DFT results

When rhombohedral SbI3 in R-3 (+0.5% biaxial strain in the (0001) plane) is calculated with PET-OMat-S+D3(BJ) (machine-learned potential), the volume is 40.7 Å^3/atom. In the lab, unstrained SbI3 (R-3) shows a volume of 42.20 Å³/atom (diffraction).
When Pr3Co11B4 in P6/mmm is calculated with DFT-PBE, the volume is 12.4 Å^3/atom. In experiments on it, the volume is 12.41 Å³/atom (diffraction).
We ran AM05 on Ti₃CrMo₂N₆ in P-6 and found that its volume is 9.9 Å^3/atom.
When KCoF4 in Amm2 is calculated with DFT (r2SCAN), the magnetic moment is 0.22 μB/atom.
When GaB₃N₃P in Pmm2 is calculated with GFN1-xTB (tight binding), the volume is 12.0 Å^3/atom.
We ran GFN1-xTB (tight binding) on InAlPAs in P3m1 and found that its volume is 23.7 Å^3/atom.
We ran DFT-PBE on MoCo₂Si₆ in P-3m1 (under 5 GPa) and found that its volume is 13.6 Å^3/atom.
When Ru₂Ge₃ in P-4c2 (under biaxial strain of +0.75% in the (001) plane) is calculated with DFT (r2SCAN), the relative change in the (001) interplanar spacing is -0.636 %.
We ran DFT (LDA) on W₂V₂S₇Te in P3m1 and found that its magnetic moment is 0.06 μB/atom.
When CaZrO3 in P3m1 (+1% biaxial strain in the (0001) plane) is calculated with DFT (LDA), the volume is 12.2 Å^3/atom. Experimentally, unstrained CaZrO3 (Pm-3m) has a volume of 12.99 Å³/atom (diffraction).
We ran DFT-PBEsol on a sheet of SnGeSSe (+2% uniaxial strain along a shortest lattice vector, other dimensions held) (remark: doubtful) and found that its CBM effective mass is 0.16 m0.
When AgCu₂Al₆ in P2/m is calculated with PET-OMAD-S (machine-learned potential), the compression modulus is 87 GPa.
We ran GLLB-SC on InAl5Sb6 in P31m (remark: doubtful) and found that its CBM effective mass is 0.16 m0.
We ran DFT (r2SCAN) on SnSi2 in P6/mmm and found that its DOS near E_F (about ±0.2 eV) is 0.511 states/eV per atom and its mean carrier speed at the Fermi energy is 11.70 10⁵ m/s.
When Sr₂RuO₂S₂ in Imm2 is calculated with DFT (r2SCAN), the DOS near E_F (about ±0.2 eV) is 0.427 states/eV per atom.
When GeSi2O6 in C222 (+3% uniaxial strain along [010]) is calculated with DFT-PBE, the cell length a is 5.152 Å, the unit-cell parameter b is 9.377 Å, the lattice parameter c is 5.605 Å, the mass per unit volume is 2.757 g/cm³, the mean NN distance is 1.640 Å and the min. Ge–1NN distance is 1.749 Å.